First-principles data

AuGaSeTe in Cc by HISS → calculated band gap 0.89 eV
2H delafossite AgAlO2 by DD-RSH-CAM → calculated band gap 3.43 eV [expt.: AgAlO2 (Pna21): band gap 2.95 eV (powder)]
Ga2AlTe3 in C2/m, +2.4% [010] uniaxial strain by HSE06+D3(BJ) → calculated band gap 1.69 eV
MoPt3 in I4/mmm by HISS → calculated band gap 0.00 eV
NiB2 in Pmmn by HISS → calculated band gap 0.00 eV
antiperovskite Sc3InN, -1% [111] uniaxial strain by DFT-HSE06 → calculated band gap 0.00 eV
Ga2PSb in R3m, -2.4% [0001] uniaxial strain by DFT (LDA) → calculated band gap 0.00 eV
InGa3Al3Sb7 in R3m by r2SCAN-L → calculated band gap 0.16 eV
SiCl4 in I-43m by MGGAC → calculated band gap 7.41 eV
Ag2ZnSnTe4 in I-4, +1.5% isotropic strain within the (001) plane by DFT-HSE06 → calculated band gap 0.86 eV
Ag2HgGeTe4 in I-42m, in the Ag2HgSnTe4 lattice by DFT (LDA) → calculated band gap 0.00 eV
La2AsSb in R-3m by DFT-HSE06 → calculated band gap 0.00 eV
Y2Ni4Ge2SbAs in Amm2 by DFT-HSE06 → calculated band gap 0.00 eV
Sc2Au2CuAg in I4/mmm by DFT-HSE06 → calculated band gap 0.00 eV
BaIrSiO6 in P312 by DFT-r2SCAN → calculated band gap 0.00 eV
Sc2Zr2CoNiZn2 in I4mm, pressurized to 4 GPa by DFT (LDA) → calculated band gap 0.00 eV